{"compound": "PtSO", "space_group": "R3m", "method": "PBE+D3(BJ)", "remark": "doubtful", "c lattice constant [Å]": 15.61}
{"compound": "delafossite copper gallium oxide", "space_group": "R-3m", "method": "WC", "calculated E_g [eV]": 0.90, "experiment": "band gap 2.55 eV (powder, optical absorption)"}